DFT results

At the HSE03 level, FeCoSi2 [P21] (remark: doubtful: so small a gap may close between the k-points) shows a theoretical band gap of 0.09 eV.
At the PW91 level, the (100) face of ordered PbSe₀.₆Te₀.₄ [No. 12] (thickness t = 19.4 Å) shows a theoretical band gap of 0.55 eV.
At the GLLB-SC level, ordered InCl₀.₅Br₀.₅ [No. 38] shows a theoretical band gap of 1.92 eV.
According to DFT-PBE, BaSrMoO4 [I4mm] has a theoretical band gap of 0.00 eV.
According to DFT (LDA), antiperovskite Ca₃SnO [No. 221] has a theoretical band gap of 0.00 eV.
According to BLYP, the (101̄0) face of NiAs-type CrSe (thickness t = 13.1 Å) (remark: not the ground state) has a theoretical band gap of 0.00 eV.
At the hybrid DFT (HSE06) level, C [No. 227] shows a theoretical band gap of 5.33 eV. Experiment gives it a band gap of 5.48 eV (diamond, 298 K).
At the rev-vdW-DF2 level, the (110) face of B1 SrSe (thickness t = 13.2 Å) shows a theoretical band gap of 1.68 eV. When bulk SrSe (NaCl structure, Fm-3m) is measured, the band gap is 3.81 eV (2 K, indirect, X-Gamma).
According to HSE06@PBE, a freestanding sheet of ordered W₀.₅Mo₀.₅S₁.₅Se₀.₅ [No. 6] (2-layer slab) has a theoretical band gap of 1.71 eV.
According to DFT (r2SCAN), HfZrNbN₃ [No. 107] has a theoretical band gap of 0.00 eV.
According to HSE06@PBE, the (001) face of aragonite-type PbCO₃ (thickness t = 8.6 Å) has a theoretical band gap of 4.95 eV. Experimentally, bulk PbCO3 (Pnma) has a band gap of 4.4 eV.
According to HSE06@PBE, a freestanding sheet of WS₂ [No. 194] (3-layer slab) has a theoretical band gap of 1.63 eV. Measurements on WS2 (2H, P63/mmc) find an optical gap of 1.99 eV (monolayer, film, photoluminescence).
According to revPBE, GeSb2Se4 [R3m] has a theoretical band gap of 0.27 eV.
At the BLYP level, SiGe₂N₄ [No. 122] shows a theoretical band gap of 1.88 eV.
At the DFT (LDA) level, the (001) surface of TiSe [Pnma] (9.4 Å film) shows a theoretical band gap of 0.00 eV.
At the r²SCAN+D3(BJ) level, a freestanding sheet of ordered SnS₁.₅Se₀.₅ [No. 11] (2-layer slab) shows a theoretical band gap of 1.32 eV.